DFT results

We ran DFT (r2SCAN) on cubic zinc molybdenum oxide (space group No. 227) (remark: without LO-TO splitting) and found that its highest zone-center phonon frequency is 984 cm-1. As measured, ZnMoO4 (P2/c) has a highest zone-centre phonon of 878 cm⁻¹ (powder, FT-Raman).

We ran r2SCAN, from the optical spectrum on K6HCl3 (space group R3m) and found that its plasma energy of the free electrons is 2.11 eV.

We ran DFT (r2SCAN) on tetragonal Ta2NiH (tantalum nickel hydride) (space group No. 140) and found that its formation energy is -0.26 eV/atom.

When rhombohedral VCrB4 (vanadium chromium boride) (space group No. 166) is calculated with PET-MAD, harmonic (on a structure that the potential relaxed and DFT didn't), the lowest optical phonon at Γ (negative if imaginary) by a learned potential is 155 cm⁻¹, the highest phonon at Γ without the LO shift by a learned potential is 964 cm⁻¹, the lowest phonon among the waves that double the cell (negative if imaginary) by a learned potential is 81 cm⁻¹, the most imaginary phonon (negative, or 0 if there is none) by a learned potential is 0 cm⁻¹, the top of the phonon spectrum by a learned potential is 1002 cm⁻¹ and the mean phonon frequency by a learned potential is 521 cm⁻¹.

We ran r2SCAN+rVV10 on TlInSe2 (space group P63/mmc) and found that its density is 7.44 g/cm³, its energy above competing phases is 17 meV/atom and its cohesive energy is 3.25 eV/atom. As measured, TlInSe2 (tetragonal, I4/mcm) has a density of 7.18 g/cm³ (single crystal, 293 K).

When monoclinic MgZn(O2)2 (space group No. 10) is calculated with DFT (r2SCAN), the computed band gap is 2.63 eV.

When Rb2Se3 (space group Cmc21) is calculated with r2SCAN+rVV10, the density is 4.10 g/cm³, the energy above competing phases is -39 meV/atom and the cohesive energy is 2.92 eV/atom.

When orthorhombic dipotassium triselenide (space group No. 36) is calculated with an optimally tuned hybrid (PBE-based, with a spin-orbit correction), the computed excess of the least direct gap over the band gap, by the optimally tuned hybrid is 0.09 eV.

We ran DFT (r2SCAN) on rhombohedral MgAl6Si4 (magnesium aluminum silicide) (space group No. 167) and found that its density is 2.57 g/cm³, its energy above competing phases is 293 meV/atom, its cohesive energy is 3.55 eV/atom and its states at Fermi level is 0.43 per eV per atom.

When tetragonal caesium tetrafluoroargentate(III) (space group No. 140) is calculated with r2SCAN+rVV10, the density is 4.50 g/cm³, the energy above competing phases is 34 meV/atom and the cohesive energy is 3.18 eV/atom.

We ran DFT (r2SCAN) on tetragonal AcRu2Ge2 (actinium ruthenium germanide) (space group No. 139) and found that its formation energy is -0.70 eV/atom.

We ran hybrid DFT (HSE06) on rhombohedral KBrF2 (space group No. 166) and found that its net magnetic moment is 0.00 μB/atom.